Computed values

Ag₂RhZr (I4/mmm) was studied in HSEsol, where its theoretical E_g equals 0.00 eV.
A neutral vacant Al site (site 3 of 4) in Al₈Ca₃Ba (R3m) (calculated in a cell of 48 atoms) was studied in rVV10, where its DOS near E_F (about ±0.4 eV) equals 0.517 states/eV per atom.
Within HSE, the (100) surface of CaCu2GeSe4 (I-42m) (9.1 Å film) is found to have an electron affinity χ of 3.72 eV.
Within r²SCAN, La5ZnPb3 (P63/mcm) is found to have an a of 9.824 angstrom, a c lattice constant of 6.983 angstrom, a mass per unit volume of 7.861 g/cm^3, a mean nearest-neighbour distance of 3.274 angstrom and an average distance from Zn to its 8 nearest neighbors of 3.228 angstrom.
Within HSE, Ga substituting for In (site 3 of 3) in In₅P₃As₂ (C2) (sublattice concentration 1/20) is found to have a theoretical widest band gap in the vicinity of the Fermi level of 1.117 eV and a theoretical occupied-unoccupied gap of 1.117 eV. Experiment gives In5P3As2 (alloy, F-43m) a band gap of 0.93 eV (film, 4 K, photoluminescence).
Within mBEEF, the (110) surface of Al₂La₃Mg (P4/mmm) (10.6 Å thin film) (remark: doubtful: it includes the strain energy of another functional's geometry) is found to have a surface formation energy of 0.80 J/m².
LaBa₃O₄ (I4/mmm) was studied in GGA-PBEsol, where its DOS near E_F (about ±0.2 eV) equals 0.231 states/eV per atom, its G_Hill equals 40.70 GPa, its isotropic Young's modulus in the Voigt–Reuss–Hill (VRH) scheme equals 105.9 GPa, its elastic modulus C11 equals 155.0 GPa, its elastic modulus C12 equals 58.24 GPa and its elastic modulus C13 equals 56.46 GPa.
LaIn2BiSe4 (P2/m) was studied in PET-OMat-S (machine-learned potential), where its G_Hill equals 16.17 GPa, its isotropic Young's modulus in the Voigt–Reuss–Hill (VRH) scheme equals 41.85 GPa, its Poisson's ratio (Voigt–Reuss–Hill average) equals 0.294, its polycrystalline longitudinal elastic wave velocity v_l equals 3.041 km/s, its isotropic aggregate V_S equals 1.643 km/s and its Θ_D (elastic) equals 173.9 K.
Within GGA-PBEsol, Ba4SiGe (R-3m) (remark: without LO-TO splitting) is found to have a highest-frequency Γ mode without LO–TO splitting of 184 cm⁻¹.
Within GGA-PBEsol, Cs3KAc4Cl16 (R-3m) (remark: doubtful) is found to have a directional harmonic mean hole mass ⟨1/m_h*⟩⁻¹ of 3.612 m_0.
Within r²SCAN+D3(BJ)+SOC, the (010) surface of Zn₂SnRb₂Te₄ (C2/m) (6.7 Å thin film) (remark: doubtful: it includes the strain energy of another functional's geometry) is found to have a surface formation energy of 0.40 J/m².
The (0001) surface of hafnium digermanide (P6₂22) (11.6 Å thin film) was studied in r²SCAN+SOC (remark: doubtful), where its DOS near E_F (about ±0.2 eV) equals 0.467 states/eV per atom.
Zr₂YN₃ (I4/mmm) was studied in optB86b-vdW, where its DOS near E_F (about ±0.2 eV) equals 0.274 states/eV per atom.
W substituting for Nb in Au₂Nb (P6/mmm) (sublattice concentration 1/9) was studied in optB86b-vdW (remark: doubtful: it includes the strain energy of another functional's geometry), where its ΔE_sub equals 1.95 eV.
Within optB88-vdW, neutral In on the Se site (next to 1 Ge and 3 In) in SnGeIn₄Se₈ (R3m) (calculated in a cell of 28 atoms) is found to have a DOS near E_F (about ±0.4 eV) of 0.285 states/eV per atom.
OsAcRb₂O₆ (Fm3̄m) was studied in r²SCAN, where its a equals 8.708 angstrom.